Crystal; Symmetry; Functional; Average volume per atom [Å³ per atom]; measured
ZnCd2Se3; Imm2; r2SCAN+rVV10; 26.3; -
α-CaF2; -; r2SCAN meta-GGA; 13.4; volume 13.58 Å³/atom (diffraction)
Ga16Rh7Ti6; Fm-3m; r2SCAN meta-GGA; 15.2; -
Rb2HgAsBr6; Fm-3m; r2SCAN meta-GGA; 34.1; -
Ga8CoTb2; P4/mmm; r2SCAN meta-GGA; 17.7; -
NaSbI4; P2/c; r2SCAN+rVV10; 39.1; -
BiGdTe3; R3m; r2SCAN+rVV10; 34.9; -
KVO2(TeO4)·H2O; P2_1/c; HSE06 hybrid DFT; 13.5; -
PbTi2O6; Pbcn; HSE06 hybrid DFT; 11.1; -
TiGaLiO4; Imma; r2SCAN+U; 10.3; -
WSn2; Fddd; r2SCAN meta-GGA; 20.9; -
Mg15Cd; P-6m2; r2SCAN meta-GGA; 22.3; -
Al2AgSc; Pnma; r2SCAN meta-GGA; 17.9; -
VY3O6; Ia-3; r2SCAN+U; 13.7; -
AlAg3; Fm-3m; r2SCAN meta-GGA; 16.7; -
ordered Mg0.2Zn0.8S; P3m1; r2SCAN meta-GGA; 20.2; -
RuSr2N2; I4/mmm; r2SCAN meta-GGA; 19.2; -
SnAg2Te2Se; Cmc2_1; HSE06+D3; 30.0; -
Y3Pd2Au3; P-62m; r2SCAN meta-GGA; 21.2; -
SrPdTeO6; P312; r2SCAN+rVV10; 13.9; -
Fe6Nb7; R-3m; r2SCAN meta-GGA; 15.0; -
Zn2Sn2Sb3As; C2; r2SCAN+rVV10; 29.5; -
WBi6O12; R-3; r2SCAN meta-GGA; 15.5; -
Cd2ZnTe3; Cc; r2SCAN+rVV10; 32.3; -